| formula | space group | case | functional | remark | average volume per atom [Å3/atom] | measured |
|---|---|---|---|---|---|---|
| In$_5$NP$_2$As$_2$ | #160 | P = 3 GPa | PET-MAD-S 1.6+D3(BJ) (machine-learned potential) | - | 23.3 | - |
| GaAuS$_2$ | #166 | - | DFT-r2SCAN | - | 20.1 | - |
| NaLiCoSnO4 | P2/m | - | DFT-PBEsol | - | 10.8 | - |
| epsilon-InSe | P-6m2 | - | PET-MAD-S 1.6+D3(BJ) (machine-learned potential) | - | 29.3 | - |
| GaMo | #63 | - | DFT-PBEsol | - | 14.8 | - |
| Hg$_2$Cd$_4$Se$_4$TeS | #8 | - | Stillinger-Weber (force field) | - | 28.2 | - |
| ordered KNa$_{0.75}$Li$_{0.25}$S$_{0.5}$Se$_{0.5}$ | #42 | - | vdW-DF-cx | - | 26.6 | - |
| ordered Sr$_{0.25}$Ca$_{0.75}$Ge | #8 | uniaxially strained by +1% along [100] | DFT-r2SCAN | - | 25.9 | - |
| SnCu$_3$ | #194 | - | AM05 | - | 13.9 | SnCu3 (Cmcm): volume 14.29 Å³/atom (293 K, diffraction) |
| Pd$_2$CaRaO$_6$ | #156 | - | r2SCAN+D3(BJ) | - | 14.8 | - |
| ZrSc$_2$CaO$_6$ | #146 | - | rigid-ion Morse (force field) | - | 12.6 | - |
| HfPd2 | P6/mmm | - | DFT-PBEsol | - | 16.6 | - |
| InNb$_2$C | #160 | - | DFT-HSE06 | - | 15.6 | - |
| Zn$_2$SnTl$_2$Te$_4$ | #12 | - | DFT (LDA) | - | 29.5 | - |
| KFrF$_2$ | #166 | under biaxial strain of -2.4% in the (0001) plane | DFT-PBEsol | - | 22.7 | - |
| ordered Sc$_{0.5}$In$_{0.5}$N | #160 | under biaxial strain of -0.5% in the (0001) plane | DFT-r2SCAN | - | 15.0 | - |
| LiScAlBiO6 | R3 | +3% uniaxial strain along [1-100] | PET-OMat-S (machine-learned potential) | - | 11.5 | - |
| Bi$_2$CaO$_6$ | #162 | - | PET-OMAD-S (machine-learned potential) | - | 14.7 | - |
| W$_3$TiB$_4$ | #25 | - | GAM | - | 10.0 | - |
| MgFePt2 | P4/mmm | - | r2SCAN+rVV10 | - | 14.5 | - |
| Ir$_3$Ru | #139 | - | optPBE-vdW | - | 14.5 | - |
| Cd3Hg3S4Se2 | P3m1 | - | DFT-PBEsol | - | 26.2 | - |
| ScLaO$_3$ | #187 | - | PBE0 | - | 18.5 | ScLaO3 (Pnma): volume 13.31 Å³/atom (diffraction) |
| Cu$_3$Pt$_2$ | #166 | under biaxial strain of -2.4% in the (0001) plane | MEAM (force field) | - | 13.2 | - |
| BiSnAg$_4$ | #216 | - | DFT-r2SCAN | - | 21.2 | - |
| GaBrI2 | C2/m | - | PET-OMAD-S+D3(BJ) (machine-learned potential) | - | 35.5 | - |
| Nb$_2$TaTiN$_4$ | #99 | - | OFR2 | - | 10.4 | - |
| WSnCu$_6$Se$_4$S$_4$ | #44 | under biaxial strain of +0.8% in the (010) plane | DFT-r2SCAN | - | 21.3 | - |
| ordered Cd$_{0.4}$Zn$_{0.6}$S$_{0.8}$Se$_{0.2}$ | #119 | - | DFT-PBEsol | - | 21.9 | - |
| LiAuMoO4 | No. 82 | - | DFT (LDA) | doubtful: it relaxed to a cell whose proportions differ from the given one's by over 8% | 14.3 | - |
| NiAs-type CuSn | #194 | under biaxial strain of +1% in the (0001) plane | HISS | - | 19.0 | unstrained CuSn (P63/mmc): volume 19.33 Å³/atom (diffraction) |
| Nb | #70 | P = 6 GPa | GFN1-xTB (tight binding) | - | 18.3 | Nb (Im-3m) at ambient pressure: volume 18.07 Å³/atom (diffraction) |